Simulation summary

[PBEsol+U] BaAg5 in F-43m: volume = 20.9 Å³/atom [experiment: BaAg5 (P6/mmm): volume = 22.42 Å³/atom (diffraction)]
[rVV10] IrSF in P3m1, at 2 GPa: volume = 15.3 Å³/atom
[LDA] WMo2Se2Te4 in P-6m2, -3% biaxial strain parallel to (0001): volume = 22.1 Å³/atom
[HSE] RaAu2F6 in Immm: volume = 18.7 Å³/atom
[HSE] MgHgO2 in R-3m, +1% uniaxial strain parallel to [1-100]: volume = 13.6 Å³/atom
[r²SCAN+rVV10] HfSnPtSe6 in P312: volume = 25.3 Å³/atom
[GGA-PBEsol] Y4Si3Ge in Cm: volume = 21.3 Å³/atom
[HSE] BaCuAs2 in R-3m: volume = 24.1 Å³/atom